Li₃Ni₄NbO₈ (#12), no spin by PBE -> V/N 9.7 Å^3/atom
GaAl₂BAs₄ (#8), at 2 GPa by PBE+D3 -> V/N 20.2 Å^3/atom
ZnIn₂Se₄ (#227) by PBEsol -> V/N 24.4 Å^3/atom [expt.: ZnIn2Se4 (I-4): volume 26.60 Å³/atom (diffraction)]
wurtzite InN (P63mc), +0.75% biaxial strain in the (10-10) plane by PBE -> V/N 16.1 Å^3/atom [expt.: unstrained InN (P63mc): volume 15.39 Å³/atom (diffraction)]
Sr₂ZrSnO₆ (#87), +0.75% biaxial strain in the (001) plane by rigid-ion Morse (force field) -> V/N 13.9 Å^3/atom
ordered Mg₀.₅Zn₀.₅O (#115), -1% biaxial strain in the (001) plane by PBE -> V/N 12.2 Å^3/atom
Al₃PAsSb (#44) by rev-vdW-DF2 -> V/N 24.6 Å^3/atom
Pb3SeTe2 (C2/m), Immm order by PBEsol -> V/N 31.8 Å^3/atom